Calculated properties

| Compound | Symmetry | Case | Functional | Volume [Å³/atom] | experiment |
|---|---|---|---|---|---|
| InYN$_{2}$ | R3m, no. 160 | - | PET-MAD-S 1.6+D3(BJ) (machine-learned potential) | 16.9 | - |
| TiPt | R$\bar{3}$m, no. 166 | - | DFT-PBE | 16.0 | TiPt (Pm-3m): volume 16.26 Å³/atom (diffraction) |
| NiAs-type CuSn | P63/mmc | - | DFT-PBEsol | 18.3 | volume 19.33 Å³/atom (diffraction) |
| wurtzite AlSb | - | - | AM05 | 29.7 | AlSb (F-43m): volume 28.86 Å³/atom (diffraction) |
| ordered Ge$_{0.375}$Si$_{0.625}$ | R3m, no. 160 | - | DFT-PBE | 21.6 | - |
| GeSi$_{2}$N$_{4}$ | P2$_{1}$/m, no. 11 | biaxially strained by -2.4% in the (001) plane | PET-MAD-S 1.6 (machine-learned potential) | 10.7 | - |
| Al | Fm-3m | - | SCAN | 16.0 | volume 16.60 Å³/atom (diffraction) |
| HfVPtSe6 | P3m1 | - | PBE+D3(BJ) | 21.4 | - |
| ordered Sn$_{0.1}$Si$_{0.4}$Ge$_{0.5}$ | I$\bar{4}$, no. 82 | uniaxial strain ε = +2% along [100] | DFT-r2SCAN | 22.8 | - |
| TiGeSiO$_{6}$ | P2, no. 3 | uniaxial strain ε = -1% along [010] | rigid-ion Morse (force field) | 16.6 | - |
| RuRhAl$_{2}$ | Pm, no. 6 | - | SevenNet-l3i5 (machine-learned potential) | 13.5 | - |
| TiO$_{2}$ | P4$_{2}$/nmc, no. 137 | - | r²SCAN+rVV10 | 9.7 | TiO2 (P42/mnm): volume 10.38 Å³/atom (diffraction) |